Computed values

- beta-silicon carbide, uniaxial [110] strain of -2.4%: DFT (PBEsol) (remark: without LO-TO splitting) highest Γ-point phonon frequency 811 cm^-1 [experimental value: unstrained SiC (3C (zinc blende), F-43m): highest zone-centre phonon = 797.5 cm⁻¹ (292 K, FTIR reflectance)]
- Ti2CuGa (space group P4/mmm): DFT (PBEsol) wavenumber of the lowest-lying optical phonon at the Brillouin zone centre (negative if imaginary) 137.6 cm^-1, ab-plane electron-phonon resistivity at 300 K 22.45 μΩ·cm, phonon-limited resistivity along the c axis at 300 K 38.28 μΩ·cm, λ_e-ph 0.371, electron mean free path λ (300 K) 5.052 nm
- w-BN (space group P63mc), -2% biaxial strain in the (10-10) plane: DFT (PBEsol) energy difference ΔE with respect to the unstrained lattice 16.38 meV atom⁻¹, average in-plane normal stress (+ tensile, − compressive) -22.63 GPa
- beryllium (Be) (space group P6_3/mmc): PET-OMAD-S (machine-learned potential) (remark: without LO-TO splitting) highest Γ-point phonon frequency 701 cm^-1
- pyrite-type MgSe2 (space group Pa-3): DFT (PBEsol) average volume per atom 22.1 Å³/atom
- AlB2-type lutetium diboride: revPBE+D3(BJ) (remark: doubtful) C13 78.56 GPa
- HfWTiC (space group P-6m2): optB86b-vdW mean density of states in a window of roughly ±0.2 eV centred on E_F 0.971 states/eV per atom
- gamma-vanadium dihydride (space group Fm-3m): DFT (PBEsol) compression modulus 191 GPa